crystal	symmetry	case	experimental value	method	remark	result
ordered CdSe0.5Te0.5	Pmc2_1	-	-	PBEsol	-	atomic volume 31.0 A^3/atom
sodium lithium tin oxide Na2Li2SnO4	C2/m	-	-	PBEsol	-	K0 70 GPa
Mg4Se3Te	R3m	-	-	PBEsol	without LO-TO splitting	top zone-centre optical mode 321 cm-1
Nb2O2IBr3	P1	-	-	CHGNet 0.3.0+D3(BJ) (machine-learned potential)	-	lowest optical phonon frequency at Γ (imaginary shown as negative) 24.11 cm-1
ordered Cd0.625Hg0.375S	P3m1	-	-	Stillinger-Weber (force field)	-	atomic volume 24.9 A^3/atom
CdAsP	I2_12_12_1	-	-	r2SCAN	-	E_form -0.14 eV atom⁻¹
Hg3AsClI2	Pm	-	-	PBEsol	-	Voigt–Reuss–Hill shear modulus 6.89 GPa; E_VRH 18.02 GPa; Poisson's ratio (Voigt–Reuss–Hill average) 0.307; speed of sound (longitudinal, polycrystalline) 1.872 km s⁻¹; polycrystalline shear wave velocity 0.987 km s⁻¹
aluminum titanium oxide Al4TiO8	C2/m	-	-	SevenNet-0 (machine-learned potential)	-	Debye temperature derived from elastic moduli 738.5 K
TiSc2GeC	P4/mmm	-	-	HSE06	-	electronic density of states near the Fermi level (within about 0.2 eV) 0.528 states/eV per atom; Voigt–Reuss–Hill shear modulus 94.51 GPa; E_VRH 227.9 GPa; elastic stiffness constant C11 275.2 GPa; elastic stiffness constant C12 32.53 GPa; elastic stiffness constant C13 57.82 GPa
beta-indium monoselenide	-	-	-	PET-OMAD-S+D3(BJ) (machine-learned potential)	-	atomic volume 27.5 A^3/atom
rubidium potassium lithium arsenide RbKLiAs	P2_1/m	-	-	HSE06	-	K0 16 GPa
Ta-Pd compound Ta2Pd	I4/mcm	-	-	r2SCAN	-	product of resistivity and electron mean free path along the c direction 9.419 10⁻¹⁶ Ω m²
magnesium zirconium oxide MgZr2O5	Cmcm	-	-	HSE06	-	E_form -3.37 eV atom⁻¹
ordered ZrIn0.5Al0.5	I-4m2	-	-	r2SCAN	-	resistivity ρ at 300 K 39.7 μΩ-cm
W5Mo4	I4/mmm	-1% biaxial strain in the (100) plane	-	HISS	-	calculated band gap 0.00 eV
Al4O4I3Br	Cm	-	-	rVV10	without LO-TO splitting	top zone-centre optical mode 645 cm-1
zirconium titanium arsenide ZrTiAs	I4/mmm	at 5 GPa	-	rMS-RPBEl	-	atomic volume 17.1 A^3/atom
Ti4AuZnC2	P-6m2	-	-	SevenNet-0 (machine-learned potential)	-	E_form -0.70 eV atom⁻¹
Pd-In compound Pd2In3	P-3m1	-	-	HSE03	-	atomic volume 20.1 A^3/atom
silver lead fluoride AgPbF6	P-1	-	-	r2SCAN	doubtful: it relaxed to a cell whose proportions differ from the given one's by over 8%	lowest optical phonon frequency at Γ (imaginary shown as negative) 76.71 cm-1
AlBiCl6	P312	-	-	MN12-SX	-	calculated band gap 4.67 eV
yttrium scandium carbide YScC	P2/m	+2.4% uniaxial strain along [010]	-	PBEsol	without LO-TO splitting	top zone-centre optical mode 534 cm-1
Sc-Zr-In compound Sc2ZrIn	P4/mmm	+1% biaxial strain in the (001) plane	-	PET-OMAD-S (machine-learned potential)	doubtful: it relaxed to a cell whose proportions differ from the given one's by over 8%	strain energy per atom 0.661 meV per atom; mean in-plane stress (negative in compression) 0.502 GPa
zinc silicide Zn2Si	Fm-3m	+2% biaxial strain in the (001) plane	-	HSE06	-	calculated band gap 0.00 eV
ZnCdSSe	R3m	-1.5% uniaxial strain along [0001]	Cd0.5Zn0.5S0.5Se0.5 (wurtzite, P63mc): band gap 2.43 eV (film, 300 K, optical transmission)	WC	-	calculated band gap 0.55 eV
Sn4Si3C	P3m1	+0.75% biaxial strain in the (0001) plane	-	HSE06	without LO-TO splitting	top zone-centre optical mode 555 cm-1
V-Zn compound VZn7	Fm-3m	-	-	PET-OMat-S (machine-learned potential)	without LO-TO splitting	top zone-centre optical mode 228 cm-1
strontium mercury indium germanide SrHgIn2Ge	I4mm	-2.4% biaxial strain in the (110) plane, other dimensions held	-	PBEsol	-	electronic density of states near the Fermi level (within about 0.2 eV) 0.301 states/eV per atom; strain energy per atom 10.23 meV per atom; mean in-plane stress (negative in compression) -2.844 GPa
Ga4InAgTe4Se4	P-42m	-	-	PBEsol	-	reciprocal of the direction-averaged inverse hole effective mass 0.163 m_0; Voigt–Reuss–Hill shear modulus 16.76 GPa; E_VRH 43.43 GPa; elastic stiffness constant C11 58.26 GPa; elastic stiffness constant C12 42.15 GPa; elastic stiffness constant C13 23.22 GPa
Al4PAsSb2	P-4m2	-	-	PBEsol	-	atomic volume 25.2 A^3/atom
GePtO4	I4_1md	-	-	LDA	-	calculated band gap 0.98 eV
ordered La3As1.5P0.5	Cm	-	-	r2SCAN	-	theoretical density 5.375 g/cc; average nearest-neighbor distance 2.975 angstrom; cell parameter a 22.21 angstrom; lattice parameter b 4.310 angstrom; cell parameter along the c axis 7.461 angstrom; lattice angle β of the conventional cell 109.5 °